DFT results

Compound, Space group, System, experiment, Method, Remark, Result
FeNi, "Pm3̄m, No. 221", -, "Fe0.5Ni0.5 (alloy, Fm-3m): ordered moment = 2.6 μB (for Fe, neutron diffraction and magnetometry)", r2SCAN meta-GGA, -, average DOS within approximately ±0.2 eV of the Fermi level 1.316 states/eV per atom; spin polarisation in the vicinity of the Fermi level -77.42 %; largest atomic spin magnetic moment 3.131 μ_B
ordered Ba₀.₅Sr₀.₅ZrO₃, "Pmm2, No. 25", "+1.5% biaxial strain in the (001) plane, other dimensions held", -, r2SCAN meta-GGA, -, average nearest-neighbor distance 2.252 angstrom; largest O–ligand distance in the first coordination shell 2.148 angstrom
NbDyS₄, "I4̄m2, No. 119", at 2 GPa, -, DFT (PBEsol), doubtful, average DOS within approximately ±0.2 eV of the Fermi level 1.136 states/eV per atom
rutile germanium dioxide, -, +0.8% uniaxial strain along [100], unstrained GeO2 (P42/mnm): volume = 9.21 Å³/atom (diffraction), SevenNet-l3i5 (machine-learned potential), -, cell volume per atom 9.8 Å^3/atom